First-principles data

We ran GGA-PBEsol on trigonal Ni2AgSn2 (P3m1, No. 156) and found that its basal-plane ρλ is 12.08 10⁻¹⁶ Ω m², its c-axis resistivity–mean free path product is 21.05 10⁻¹⁶ Ω m², its ν_VRH is 0.324, its vL (polycrystal) is 4.558 km/s, its S-wave velocity of the polycrystalline material is 2.327 km/s and its θD from elastic constants is 304.1 K.

We ran PET-OMat-S (machine-learned potential) on tetragonal V3PdCu (I4mm, No. 107) and found that its G_VRH is 49.75 GPa, its VRH Young's modulus is 136.4 GPa, its C11 is 229.1 GPa, its C12 is 157.5 GPa, its C13 is 144.0 GPa and its C33 is 234.9 GPa.

We ran PET-OMat-S (machine-learned potential) on trigonal ordered Sn0.25Ge0.625Si0.125 (P3m1, No. 156) and found that its average volume per atom is 26.5 Å³ per atom.

When InBiS2 (R-3m) is calculated with PET-OMat-S (machine-learned potential), the average volume per atom is 26.8 Å³ per atom.

We ran HSE12 on cubic Au2As (Fm-3m, No. 225) and found that its density of states N(E) averaged over approximately EF ± 0.2 eV is 0.298 states/eV per atom and its ⟨vF⟩ is 9.538 10⁵ m/s.

We ran GGA-PBEsol on monoclinic ordered In0.25Ga0.75P (Pm, No. 6) (at 3 GPa) and found that its average volume per atom is 20.6 Å³ per atom.

When orthorhombic lanthanum indium oxide (Pnma, No. 62) is calculated with r²SCAN, the density is 7.119 g/cc, the average nearest-neighbor distance ⟨dNN⟩ is 2.209 angstrom, the unit-cell edge length a is 5.950 angstrom, the lattice constant b is 8.251 angstrom, the c-axis lattice parameter is 5.735 angstrom and the ⟨dNN⟩ (La site, 6-fold coordination) is 2.521 angstrom. Experimentally, it has a = 5.933, b = 8.22, c = 5.712 Å (powder XRD, on the paper's own axes).

We ran r²SCAN on tetragonal Ag2CdGeS4 (I-42m, No. 121) (+1% uniaxial strain along [100]) and found that its average volume per atom is 23.0 Å³ per atom.

We ran r²SCAN on tetragonal Mg2BeHgTe4 (P-42m, No. 111) and found that its hole effective mass mh* harmonically averaged over directions is 0.310 m0, its maximum phonon frequency at Γ (simulation cell) is 397.0 cm-1 and its E_mix (ref. Be3HgTe4 and Mg3HgTe4, both P-43m) is 13.76 meV atom⁻¹.

When orthorhombic V3Cu (Cmmm, No. 65) is calculated with HSEsol (remark: without LO-TO splitting), the highest optical phonon frequency at Γ is 260 cm-1.

When cubic La3Cd (Pm-3m, No. 221) is calculated with GGA-PBEsol, the calculated electronic band gap is 0.00 eV.

When monoclinic ordered Si0.5Ge2.5N4 (Cc, No. 9) is calculated with LDA, the electron effective mass m* is 0.32 m0.

When trigonal PtCuAl (P-3m1, No. 164) is calculated with r²SCAN, the calculated electronic band gap is 0.00 eV.

We ran HSE on tetragonal RuIrCu (P4/nmm, No. 129) (remark: doubtful: it includes the strain energy of another functional's geometry) and found that its ΔHf is 0.06 eV atom⁻¹.

When trigonal Cd4Hg2SSe5 (P3m1, No. 156) is calculated with r²SCAN, the hole effective mass mh* harmonically averaged over directions is 0.140 m0.

When orthorhombic MoCu3 (Pmmn, No. 59) is calculated with HISS, the average volume per atom is 12.7 Å³ per atom.